SnTiC2 (tin titanium carbide) (R-3m, No. 166) was studied in revPBE, where its V/N equals 12 Å^3/atom. ordered Ga0.75Al0.25N (P-43m, No. 215) (uniaxial strain ε = +1% along [111]) was studied in SevenNet-0+D3(BJ) (machine-learned potential), where its V/N equals 11 Å^3/atom. Within PET-OMAD-S (machine-learned potential), ordered Hf0.8Zr0.2N (I4/m, No. 87) (under biaxial strain of -0.8% in the (001) plane) is found to have a V/N of 11 Å^3/atom. VOF3 (P2_1/c, No. 14) (under biaxial strain of -0.75% in the (010) plane) was studied in PET-OMat-S+D3(BJ) (machine-learned potential), where its V/N equals 14 Å^3/atom. Measurements on unstrained VOF3 (P21/c) find a volume of 13.02 Å³/atom (183 K, diffraction). Within MACE-MPA-0 (machine-learned potential), Sn2GeSiO8 (Cmmm, No. 65) (uniaxial strain ε = -1.2% along [001]) is found to have a V/N of 11 Å^3/atom. Co6ZrGe3Si3 (P-6m2, No. 187) (uniaxial strain ε = +0.8% along [1-100]) was studied in DFT-PBEsol, where its V/N equals 12 Å^3/atom. YNi2B2C (I4/mmm) (-1% uniaxial strain along [001]) was studied in DFT-PBEsol, where its V/N equals 11 Å^3/atom. CdNaBO3 (C2/c, No. 15) was studied in DFT-r2SCAN, where its V/N equals 12 Å^3/atom. Al2B3N4P (Cm) was studied in rev-vdW-DF2, where its V/N equals 11 Å^3/atom. Within DFT-r2SCAN, hexagonal close-packed Sr is found to have a V/N of 57 Å^3/atom. In the lab, Sr (Fm-3m) shows a volume of 56.32 Å³/atom (diffraction). Within MACE-MPA-0 (machine-learned potential), ordered Ga0.5Al0.5As (Pmc2_1, No. 26) is found to have a V/N of 24 Å^3/atom. Cd2ZnTe3 (cadmium zinc telluride) (I-4m2, No. 119) (P = 4 GPa) was studied in Stillinger-Weber (force field), where its V/N equals 30 Å^3/atom.